| Compound | Symmetry | Case | Method | Result | experiment |
|---|---|---|---|---|---|
| gallium aluminum antimonide Ga5AlSb6 | Pmm2 | - | DFT (PBEsol) | calculated largest energy gap near the Fermi level 0.200 eV; calculated electronic gap between occupied and empty levels 0.200 eV | - |
| strontium tantalum oxide SrTa4O11 | P6322 | Mo(Ta) defect (site 2 of 2), substituted fraction x = 1/8 | r2SCAN0 | calculated largest energy gap near the Fermi level 3.546 eV; calculated electronic gap between occupied and empty levels 3.546 eV; net magnetic moment of the simulation cell (spin only) 1 μ_B; largest on-site spin moment 0.622 μ_B | - |
| Bi1 La1 O2 Te1 | I4mm | - | B3PW91 | calculated largest energy gap near the Fermi level 1.754 eV; calculated electronic gap between occupied and empty levels 1.754 eV | - |
| Cd7 Se5 Te2 | R3m | Hg(Cd) defect (site 7 of 7), substituted fraction x = 1/21 | HSE06 hybrid DFT | calculated largest energy gap near the Fermi level 0.851 eV; calculated electronic gap between occupied and empty levels 0.851 eV | - |
| molybdenum oxide MoO3 | Pnna | - | HSE06 hybrid DFT | calculated largest energy gap near the Fermi level 3.087 eV; calculated electronic gap between occupied and empty levels 3.087 eV | MoO3 (Pnma): optical gap 3.05 eV (direct edge, optical spectra) |
| barium yttrium gold oxide Ba2YAuO6 | Fm-3m | neutral v(Y) defect, supercell of 40 atoms | DFT-LDA | calculated largest energy gap near the Fermi level 1.332 eV; calculated electronic gap between occupied and empty levels 0.000 eV | - |
| As2 In3 P1 | P21 | - | DD-RSH-CAM | calculated largest energy gap near the Fermi level 0.717 eV; calculated electronic gap between occupied and empty levels 0.717 eV | As2 In3 P1 (alloy, F-43m): band gap 0.7 eV (0 K, transmission edge and photoluminescence) |
| chalcopyrite CuGaTe2 | I-42d | - | GW (G0W0 from r2SCAN) | calculated largest energy gap near the Fermi level 1.001 eV; calculated electronic gap between occupied and empty levels 1.001 eV | band gap 1.24 eV (chalcopyrite) |
| bismuth indium iron oxide Bi2InFeO6 | R3 | neutral v(Bi) defect (site 1 of 2), supercell of 30 atoms | DD-r2SCANH | calculated largest energy gap near the Fermi level 0.614 eV; calculated electronic gap between occupied and empty levels 0.000 eV; net magnetic moment of the simulation cell (spin only) 12 μ_B; largest on-site spin moment 4.185 μ_B | - |
| yttrium molybdenum oxide Y6MoO12 | R-3 | La(Y) defect, 16.7% La substitution | HSE06 hybrid DFT | calculated largest energy gap near the Fermi level 3.774 eV; calculated electronic gap between occupied and empty levels 3.774 eV | - |
| Ba2CaB2S6 | C2/m | Se substituting for S (site 1 of 2), 1 in 18 | M11 | calculated largest energy gap near the Fermi level 7.595 eV; calculated electronic gap between occupied and empty levels 7.595 eV | - |
| Al3 As4 In3 Sb2 | Cm | Pb(In) defect (next to 2 As and 2 Sb), substituted fraction x = 1/9 | HSE06 hybrid DFT | calculated largest energy gap near the Fermi level 0.488 eV; calculated electronic gap between occupied and empty levels 0.000 eV | - |